First-principles data

CdAlGaS4 (I-4, #82), -1% (110) biaxial strain by rev-vdW-DF2 => computed VBM–CBM gap 2.25 eV
hcp iron by DFT (PBE) => atomic volume 10.2 Å3/atom [lab value: Fe (Im-3m): volume = 11.70 Å³/atom (8 K, diffraction)]
PbHgSe2 (R-3m, #166) by LDA (VWN) (remark: doubtful) => near-Fermi-level density of states (DOS, window half-width ≈ 0.2 eV) 0.198 states/eV per atom
Gd2RuMnO6 (Fm-3m, #225) by DFT-LDA => net spin moment 1.77 Bohr magnetons per atom
rock-salt NaBr (Fm-3m), -1.2% biaxial strain in the (001) plane by AM05 => atomic volume 26.5 Å3/atom [lab value: unstrained NaBr (Fm-3m): volume = 26.65 Å³/atom (305 K, diffraction)]
ordered ScGa0.5Al0.5O3 (R3, #146) by DFT (PBEsol) => ρ_calc 4.548 g cm⁻³, mean nearest-neighbour (NN) spacing 1.956 Å, a-axis length 5.102 Å, unit-cell edge length c 13.73 Å, average of the 6 shortest interatomic distances from the Sc site 2.104 Å
aluminum niobate (AlNbO4) (P-4m2, #115), at 5 GPa by DFT-LDA (remark: doubtful) => me* 0.70 m_0
Sn3S2Se4, 2D form by hybrid DFT (HSE06) (remark: doubtful) => E_vac − E_VBM 6.49 eV
aluminum antimonide (AlSb) (R-3m, #166), at 2 GPa by DFT (PBEsol) => atomic volume 21.6 Å3/atom [lab value: AlSb (F-43m) at ambient pressure: volume = 28.86 Å³/atom (diffraction)]
ordered Sn0.5Si0.5O2 (Pmmm, #47), at 10 GPa by PET-OMat-S (machine-learned potential) => atomic volume 10.0 Å3/atom
ordered Cs0.5Na0.5SnCl3 (P4/mmm, #123) by DFT (PBEsol) => enthalpy of formation -1.33 eV per atom
NbMoS2Se2 (P3m1, #156) by GFN1-xTB (tight binding) (remark: without LO-TO splitting) => maximum zone-center phonon frequency (no LO-TO splitting) 363 cm-1
ordered Hf0.5Ti0.5N (Pmmn, #59) by DFT (r2SCAN) => near-Fermi-level density of states (DOS, window half-width ≈ 0.2 eV) 0.294 states/eV per atom, VRH shear modulus G 155.6 GPa, polycrystalline Young's modulus (Hill) 392.9 GPa, Hill-averaged Poisson ratio 0.262, longitudinal sound speed in the polycrystalline material 6.959 km s⁻¹, shear sound speed (polycrystalline) 3.950 km s⁻¹
α-titanium nitride bromide, [001] axis strained uniaxially by -4.5% by PBE+D2 => atomic volume 17.7 Å3/atom [lab value: unstrained TiNBr (Pmmn): volume = 18.26 Å³/atom (diffraction)]
ordered Hf0.25Zr0.75Si (Pm, #6) by DFT (PBEsol) => near-Fermi-level density of states (DOS, window half-width ≈ 0.2 eV) 0.258 states/eV per atom
MnFe2 (C2/m, #12), -0.75% (001) biaxial strain by DFT (PBEsol) => longest Fe bond length in the first coordination shell 2.470 Å, lattice strain perpendicular to the (001) planes 0.479 %
ordered Ge0.5Si2.5N4 (I-4, #82) by HSE06@PBE => computed direct gap Eg,dir 5.381 eV
MgSn5O6 (Pm, #6) by MACE-MPA-0+D3(BJ) (machine-learned potential) => enthalpy of formation -1.56 eV per atom
ordered Hf0.25Zr0.25Ti0.5O2 (I-4, #82) by MACE-MPA-0+D3(BJ) (machine-learned potential) => atomic volume 10.8 Å3/atom
platinum diantimonide (PtSb2) (Pa-3, #205), in the unit cell of AuSb2 by PW91 => computed VBM–CBM gap 0.00 eV [lab value: unstrained PtSb2 (Pa-3): band gap = 0.11 eV (single crystal, thermal gap, from intrinsic region 120-300 K, resistivity vs temperature)]
thallium(I) oxide (Tl2O), 2D form by DFT (PBE) => E_vac − E_VBM 4.72 eV
Zn2PbSb (Pm) by DFT (PBE) => enthalpy of formation 0.11 eV per atom
ordered Hf0.25Zr0.75O2 (Pmm2, #25), +2% (100) biaxial strain by DFT (PBEsol) => longest Zr bond length in the first coordination shell 2.091 Å, lattice strain perpendicular to the (100) planes -1.509 %
rhombohedral potassium niobate (R3m, #160) by PET-OMAD-S (machine-learned potential) => lowest optical-branch frequency at the BZ center (negative for an imaginary mode) 174.5 cm-1
ordered Ge0.375Si0.625 (Amm2, #38) by Tersoff (force field) (remark: without LO-TO splitting) => maximum zone-center phonon frequency (no LO-TO splitting) 506 cm-1
GeSi5 (P3m1, #156), at 2 GPa by PET-OMAD-S (machine-learned potential) => atomic volume 20.0 Å3/atom
PtGe2 (Pnnm) by DFT (r2SCAN) => longest Ge bond length in the first coordination shell 2.542 Å
H4NF (P63mc, #186), +0.5% (0001) biaxial strain by HSE06@PBE => computed direct gap Eg,dir 8.491 eV
PdNiGe2 (P21/m), +3% biaxial strain in the (010) plane by DFT (PBE) => longest Pd bond length in the first coordination shell 3.004 Å, lattice strain perpendicular to the (010) planes -4.598 %
ordered Sn0.375Ge0.625Se0.875Te0.125 (Pm, #6) by DFT-LDA (remark: doubtful: it includes the strain energy of another functional's geometry) => enthalpy of formation -0.24 eV per atom
ordered YSc0.5In0.5N2 (R-3m, #166) by WC => computed direct gap Eg,dir 1.462 eV
ordered Ba0.5Sr0.5ZrO3 (P4/mmm, #123), +5.4% [100]/[001] shear strain by HSE06@PBE => computed VBM–CBM gap 4.82 eV